{"compound": "monoclinic Bi2HgSe4", "space_group": "C2/m, monoclinic", "method": "HSE", "theoretical band gap Eg [eV]": 1.23}
{"compound": "orthorhombic CoCr2Br6", "space_group": "Pnnm, orthorhombic", "method": "r²SCAN+U+rVV10", "theoretical band gap Eg [eV]": 1.33}
{"compound": "tetragonal Ta2Ir3Cu5", "space_group": "P4/mmm, tetragonal", "system": "NM calculation", "method": "GGA-PBE", "crystal density [g/cm3]": 15.02, "energy of cohesion [eV atom⁻¹]": 5.85, "D(EF) [per eV per atom]": 0.36}
{"compound": "tetragonal LiNi4O5", "space_group": "I4/m, tetragonal", "method": "r²SCAN+U", "site magnetic moment (max.) [μB]": 1.56, "spontaneous magnetization [T]": 0.00, "unsigned degree of spin polarisation at EF [%]": 0.0, "energy advantage of parallel spin alignment over the best alternative arrangement [meV per magnetic atom]": -26}
{"compound": "cubic Mn2CrO4", "space_group": "Fd-3m, cubic", "method": "r²SCAN+U", "crystal density [g/cm3]": 4.80, "decomposition energy (negative if stable) [meV atom⁻¹]": 214}
{"compound": "orthorhombic KCuCl3", "space_group": "Cmcm, orthorhombic", "method": "r²SCAN+rVV10", "site magnetic moment (max.) [μB]": 0.58, "spontaneous magnetization [T]": 0.00, "energy advantage of parallel spin alignment over the best alternative arrangement [meV per magnetic atom]": -2}
{"compound": "L11 NiCu", "method": "r²SCAN", "cell volume per atom [Å³/atom]": 10.9}
{"compound": "orthorhombic Al4CO4", "space_group": "Cmc21, orthorhombic", "method": "GGA-PBE", "cell volume per atom [Å³/atom]": 12.7, "experiment": "volume 12.46 Å³/atom (diffraction)"}